Simulation summary

## AgCSe3 (space group R-3c, no. 167)
DFT-HSE06 results
remark: doubtful: it includes the strain energy of another functional's geometry
energy of formation: 0.45 eV per atom

## Rb3KCu2As2 (space group Pm, no. 6)
DFT-HSE06 results
density: 3.860 g/cm³
mean distance to the nearest neighbour: 2.926 Å
lattice constant a: 6.367 Å
lattice constant b: 6.124 Å
lattice constant c: 6.622 Å
β of the conventional cell: 107.5 °

## Ga2TeSe (space group P-3m1, no. 164), at a pressure of 4 GPa
HSE06+D3 results
theoretical band gap: 0.92 eV
experiment: GaTe0.5Se0.5 (alloy, monoclinic, C2/m): band gap = 1.8 eV (nanostructure, photoluminescence)

## TiZr3S6Se2 (space group R-3m, no. 166)
DFT-r2SCAN results
energy of formation: -1.66 eV per atom

## BaZrAs2 (space group P6_3/mmc, no. 194)
DFT-PBEsol results
theoretical band gap: 0.00 eV

## GaYN2 (space group P-3m1, no. 164)
SCAN+rVV10 results
volume: 14.3 Å³ per atom

## BiS2 (space group C2/m), at 1 GPa
DFT-HSE06 results
volume: 24.0 Å³ per atom

## Ba6AlSnSb (space group P-6, no. 174)
PET-OMat-S (machine-learned potential) results
shear modulus (Hill average): 10.47 GPa
Young's modulus (Hill average): 26.91 GPa
elastic constant C11: 34.07 GPa
elastic constant C12: 18.51 GPa
elastic constant C13: 12.99 GPa
elastic constant C33: 31.70 GPa

## CdSiCl6 (space group R-3)
DFT-HSE06 results
theoretical band gap: 3.64 eV

## CsOsF6 (space group R-3m, no. 166), under uniaxial strain of -0.5% in the [1-100] direction
DFT-r2SCAN results
volume: 18.3 Å³ per atom

## CO2 (space group P4_2/mnm, no. 136)
MACE-MPA-0+D3(BJ) (machine-learned potential) results
remark: doubtful: it relaxed to a cell whose proportions differ from the given one's by over 8%
elastic constant C44: 2.07 GPa
Poisson's ratio (Hill average): 0.342
experiment: CO2 (Pa-3): Poisson's ratio = 0.26 (80 K)

## Mg (space group Im-3m)
DFT-PBEsol results
theoretical band gap: 0.00 eV
experiment: Mg (hex, P63/mmc): band gap = 0 eV (a metal, no gap)

## PdCu (space group Pmmn, no. 59), in the PdAg lattice
DFT-HSE06 results
density of states within about 0.2 eV of the Fermi level: 0.253 states/eV per atom
mean Fermi velocity: 8.441 10⁵ m/s
shear modulus (Hill average): 22.51 GPa
Young's modulus (Hill average): 58.03 GPa
Poisson's ratio (Hill average): 0.289
longitudinal speed of sound in a polycrystal: 2.953 km/s

## EuNi2In2 (space group C2/m)
LDA+U results
theoretical band gap: 0.00 eV

## SrYF5 (space group P4/mmm, no. 123), in the SrLaF5 lattice
evGW0@r2SCAN results
theoretical band gap: 9.88 eV

## MnSe2 (space group R-3m, no. 166), in the MnS2 lattice
PBEsol+DMFT results
largest lasting moment of a d shell in the paramagnet: 2.570 μB
largest instantaneous moment of a d shell: 2.944 μB